DFT results

At the PBE level, the point defect B_i (q = 0) in NbP2 (niobium phosphide) in C2/m (P-rich limit, 36-atom supercell) (remark: doubtful: it includes the strain energy of another functional's geometry) shows a formation energy of 1.85 eV. According to PBE, GaAlSe3 (gallium aluminum selenide) in R32 (remark: doubtful) has a shear modulus (Hill average) of 27.06 GPa, a Young's modulus (Hill average) of 71.77 GPa, an elastic constant C11 of 113.9 GPa, an elastic constant C12 of 58.28 GPa, an elastic constant C13 of 38.48 GPa and an elastic constant C33 of 121.1 GPa. At the SevenNet-l3i5 (machine-learned potential) level, the (100) surface plane of HfO2 (hafnium oxide) in Pca21 (10.4 Å thick film) (remark: doubtful: the cells may differ in a second way, such as a distortion that only some of them made, so their differences needn't come from the stated change) shows a surface energy of 1.09 J/m2. According to LDA, the (110) surface plane of Ru-Co-Al compound RuCoAl2 in P4/mmm (4.1 Å thick film) (remark: doubtful: it includes the strain energy of another functional's geometry) has a surface energy of 2.78 J/m2. At the revTPSS level, the (11-20) surface plane of AlAsIn2P2 in P3m1 (8.3 Å thick film) shows an ionization energy of 5.33 eV. At the PBEsol level, GaBP2 in P3m1 (under +0.5% of biaxial strain in the (0001) plane) shows a lattice constant a of 3.509 Å and a lattice constant c of 5.905 Å. According to PBEsol, the (11-20) surface plane of Al2O3 (aluminum oxide) in R-3 (9.6 Å thick film) has an electron affinity of 3.66 eV. Measurements on Al2O3 (phase not stated) find an electron affinity of 1 eV. At the PBE+D3(BJ) level, the point defect V_P (q = 0) in zincblende AlP (32-atom simulation cell) shows a net spin moment of the cell of 0.999 μB and a largest spin moment on one atom of 0.035 μB. At the PBEsol level, the (10-10) surface plane of Pb4S3Se in R-3m (3.6 Å thick film) shows an electron affinity of 3.74 eV. At the r²SCAN level, a neutral Se-on-S antisite in Hf2SSe2Te in Pm (24-atom cell) (remark: doubtful) shows a density of states within about 0.4 eV of the Fermi level of 0.060 states/eV per atom. According to r2SCAN+rVV10, the (001) surface of FeSiO3 in C2/c (9.9 Å film) has an electron affinity of 4.61 eV. At the PBE level, the (001) surface plane of pyrite-type Bi2Pt (10.3 Å thick film) shows a work function of 4.08 eV. At the PET-OMat-S (machine-learned potential) level, W3Cr2MoN6 (tungsten chromium molybdenum nitride) in R3 (remark: doubtful: the cell and its end members may not have kept one structure) shows an energy of mixing from WMoN2 and WCrN2 in the R3 structure of 4.560 meV/atom. According to PBEsol, GeHf2O8Si in I-4 has a density of 8.119 g/cm³, a mean distance to the nearest neighbour of 1.787 Å, a lattice constant a of 4.788 Å, a lattice constant c of 10.45 Å and a mean distance from Hf to its 8 nearest neighbours of 2.187 Å. According to SCAN, MoSSe in Imm2 has a theoretical band gap of 0.84 eV. In the lab, MoSSe (P3m1) shows an optical gap of 1.68 eV (film, 1 layer, photoluminescence). According to PBEsol, K3Na3B2S6 in P-1 has a lattice constant a of 6.833 Å, a lattice constant b of 7.013 Å and a lattice constant c of 8.686 Å. According to LDA, the (0001) surface plane of C40 NbSi2 (17.5 Å thick film) has a density of states within about 0.2 eV of the Fermi level of 0.606 states/eV per atom. According to optB88-vdW, a (001)-cut slab of Mo-Pt compound MoPt2 (approximately 12 Å thick) has a density of states within about 0.2 eV of the Fermi level of 0.852 states/eV per atom. At the PBEsol level, the point defect V_Sb (q = 0) (site 6 of 8) in In3Ga5Sb8 (indium gallium antimonide) in Pm (32-atom supercell, referenced to the pure elements) (remark: doubtful: it includes the strain energy of another functional's geometry) shows a formation energy of 2.40 eV. At the PBEsol level, Nb2O5 (niobium oxide) in Pbam (remark: doubtful) shows a hole mass (harmonic mean over directions) of 4.870 m_e. At the PBE level, a neutral Sb-on-Ga antisite (site 1 of 3) in Ga3Al2As4Sb in Cm (30-atom cell) (remark: doubtful) shows a net spin moment of the cell of 0.223 μB and a largest spin moment on one atom of 0.026 μB. At the PET-OMat-S (machine-learned potential) level, the (110) surface plane of TaC (tantalum carbide) in F-43m (10.2 Å thick film) shows a surface energy of 2.02 J/m2. In the lab, TaC (phase not stated) shows a mean surface energy of 1.29 J/m² (1373 K). According to PBEsol, 1T-PtSSe has a mean Fermi velocity of 4.107 10⁵ m/s. According to PBEsol, the point defect V_Pd (q = 0) in La-Pd-Cu compound LaPdCu4 in R3m (24-atom simulation cell) (remark: doubtful) has a density of states within about 0.4 eV of the Fermi level of 0.458 states/eV per atom. At the HSEsol level, MgZn3O4 (magnesium zinc oxide) in Pmm2 shows a theoretical widest gap near the Fermi level of 2.823 eV and a theoretical gap between filled and empty levels of 2.823 eV. In the lab, MgZn3O4 (alloy, P63mc) shows a band gap of 3.83 eV (film, optical absorption). At the HSE06 level, the (010) surface of AlBN2 in Pmc21 (20.1 Å film) shows an electron affinity of 2.73 eV. At the MACE-MPA-0 (machine-learned potential) level, Al3As2InSb2 in Cmm2 shows a shear modulus (Hill average) of 25.53 GPa, a Young's modulus (Hill average) of 66.42 GPa, a highest zone-centre vibration of the computed cell of 304.9 cm⁻¹ and an energy of mixing from Al3InSb4 and Al3InAs4 in the P-43m structure of 29.18 meV/atom. At the PBEsol level, the point defect V_O (q = 0) (site 1 of 5) in K2TaNbO6 (potassium tantalum niobium oxide) in Pm (30-atom simulation cell) (remark: doubtful: the moment doesn't fit the electron count, so bands are partly filled on this k-mesh) shows a net spin moment of the cell of 0.755 μB and a largest spin moment on one atom of 0.033 μB. According to revPBE, the (11-20) surface plane of B2NP in P3m1 (8.6 Å thick film) has a theoretical smallest direct gap of 0.979 eV. At the PBEsol level, the (0001) surface plane of hcp Fe (9.6 Å thick film) (remark: doubtful) shows a surface energy of 3.34 J/m2. Experimentally, Fe (δ, Im-3m) has a mean surface energy of 2.22 J/m² (high temperature, near melting point). At the r²SCAN level, a nanosheet of SbSe4Ta in Cm (3L) shows a density of states within about 0.2 eV of the Fermi level of 0.273 states/eV per atom. According to HSE03, a vanadium-on-germanium substitution in GeO4Sn in Cmmm (on 1 of 4 sublattice sites) has a theoretical widest gap near the Fermi level of 2.965 eV, a theoretical gap between filled and empty levels of 2.965 eV, a net spin moment of the cell of 1 μB and a largest spin moment on one atom of 0.807 μB.